First-principles data

Crystal & Space group & Case & Theory & Remark & Calculated band gap [eV] & lab value \\
\hline
SrSn$_{3}$ & Pm-3m & - & DFT-PBE & - & 0.00 & - \\
GaAl$_{3}$As$_{3}$Bi(11-20) slab & R3m & film thickness 6.2 Å & DFT-HSE06 & - & 0.58 & - \\
In$_{2}$PSb & P-4m2 & - & DFT-PBEsol & - & 0.00 & - \\
CdBiGaS4 & C2 & - & r²SCAN+D3(BJ) & - & 1.64 & - \\
TiSiC$_{2}$(11-20) slab & P3m1 & film thickness 8.1 Å & DFT-PBE & - & 0.99 & - \\
LiGaSe2 & R3m & (11-20) surface, 6.1 Å film & optB88-vdW & - & 1.42 & bulk LiGaSe2 (Pna21): band gap 3.13 eV (295 K, optical transmittance) \\
ScZrCu$_{2}$(110) slab & P4/mmm & film thickness 4.5 Å & DFT-r2SCAN & - & 0.00 & - \\
SiCO4 & C2221 & (110) surface, 9.0 Å film & DFT-HSE06 & - & 6.67 & - \\
Zr$_{2}$VCoH$_{6}$(010) slab & Amm2 & film thickness 7.2 Å & DFT-PBE & - & 0.00 & - \\
SiGeO$_{4}$ & C222$_{1}$ & - & r²SCANh & - & 5.84 & - \\
wurtzite boron nitride(11-20) slab & - & film thickness 12.8 Å & non-SCC DFTB+LJ (tight binding) & - & 4.28 & bulk BN (hexagonal, P63/mmc): band gap 5.96 eV \\
rock-salt RbBr & Fm-3m & - & DFT-HSE06 & - & 5.49 & optical gap 6.6 eV (lowest absorption peak) \\
orthorhombic barium bromide & Pnma & - & PBE0@PBE & - & 6.21 & - \\
Ge$_{2}$TeSe & Pmc2$_{1}$ & - & PBE0@PBE & - & 1.41 & - \\
LiNS$_{3}$ & R-3c & - & DFT-HSE06 & - & 0.00 & - \\
In$_{3}$GaSb$_{4}$(010) slab & Cm & film thickness 9.3 Å & DFT-PBE & - & 0.66 & - \\
CaFI(11-20) slab & P6$_{3}$/mmc & film thickness 8.3 Å & DFT (LDA) & - & 3.72 & - \\
alpha-tin monosulfide & - & - & PBE+rVV10L & - & 0.87 & band gap 1.1 eV (orthorhombic, approximate) \\
Ga$_{3}$AsP$_{2}$(100) slab & Cmc2$_{1}$ & film thickness 5.8 Å & HSE06@PBE & - & 1.64 & - \\
Li2HCl & R-3m & - & HSE06@PBE & - & 5.12 & - \\
ZrCuSiAs & P4/nmm & (100) surface, 7.3 Å film & RPBE & - & 0.00 & - \\
Ba$_{3}$Sr$_{3}$Pb$_{2}$O$_{2}$ & P-4m2 & - & DFT-HSE06 & doubtful: the step to a band edge, which was taken from another method's bands, may not hold here & 0.00 & - \\
CaHBr (calcium hydride bromide) & P4/nmm & nanosheet, 2-layer stack & LDA (VWN) & - & 3.94 & - \\
ferroelectric lithium tantalate & - & - & HSEsol & - & 5.12 & band gap 4.8 eV \\